inverse perovskite SnCa₃O by GGA-PBEsol => compression modulus 60 GPa
Hg₂O (dimercury oxide) in Pn3̄m, cubic by DFT-LDA => volume 21.4 Å³/atom
AlB₅N₆ in Amm2, orthorhombic by GFN1-xTB (tight binding) (remark: doubtful: it relaxed to a cell whose proportions differ from the given one's by over 8%) => volume 11.0 Å³/atom
In3B3P5As in P3m1, +2% uniaxial strain along [0001] by GGA-PBE => volume 19.1 Å³/atom
hafnium niobium carbide HfNbC₂ in P4/mmm, tetragonal by DFT-LDA => D(E) averaged from about 0.2 eV below to about 0.2 eV above E_F 0.294 states/eV per atom, average electron speed at the Fermi level 7.058 10⁵ m/s, Hill-averaged shear modulus G_H 223.1 GPa, VRH-averaged elastic modulus E 537.9 GPa, elastic stiffness coefficient c11 581.2 GPa, elastic stiffness coefficient c12 206.3 GPa
barium strontium iridium oxide BaSrIrO₄ in I4mm, tetragonal by GGA-PBEsol => volume 14.3 Å³/atom
HgSiNBi in P3m1, trigonal by GGA-PBE => compression modulus 51 GPa
WS2 in P63/mmc, +4.5% uniaxial strain along [1-100] by PET-OMat-S+D3(BJ) (machine-learned potential) (remark: without LO-TO splitting) => top zone-centre optical mode 429 cm-1 [experiment: WS2 (P63/mmc): highest zone-centre phonon = 438 cm⁻¹ (at 300 K, by infrared reflectance, on a pressed pellet)]
Mn3SnN in R-3m by r²SCAN => net spin moment 0.00 μ_B/atom [experiment: Mn3SnN (perovskite, Pm-3m): saturation moment per atom = 0.396 μB (ferromagnetic, per Mn atom)]
Cu4ICl3 in P-43m, -1% biaxial strain in the (111) plane by r²SCAN => CBM effective mass 0.26 mₑ
AlGaPAs in Pmm2 by MACE-MPA-0 (machine-learned potential) => lowest zone-center optical phonon frequency (negative if imaginary) 101.0 cm-1
indium gallium aluminum nitride In₂Ga₃AlN₆ in Cm, monoclinic, -1.5% biaxial strain in the (001) plane by GFN1-xTB (tight binding) => strain energy 2.965 meV/atom, average in-plane stress (tensile positive) -2.278 GPa
Cu4OS in P-43m, +2% uniaxial strain along [111] by HSE => theoretical band-gap energy 2.37 eV
ordered Mg₀.₅Zn₀.₅F₂ in Cmmm, orthorhombic, -1.5% biaxial strain in the (001) plane by HSE06@PBE => theoretical band-gap energy 7.66 eV
rock-salt neodymium monoselenide by GGA-PBE => density ρ 6.740 g/cc, mean nearest-neighbor separation 3.018 Å, lattice constant a 6.037 Å, average Se-site bond length (6 nearest neighbors) 3.018 Å [experiment: a = 5.907 Å (NaCl type)]
Hf₅CN₄ in R3̄m, rhombohedral by DFT-LDA => lattice constant a 3.179 Å, cell parameter along the c axis 38.78 Å, density ρ 14.10 g/cc, mean nearest-neighbor separation 2.236 Å, minimum distance from C to its nearest neighbors 2.243 Å, maximum first-shell C–neighbour separation r_max 2.243 Å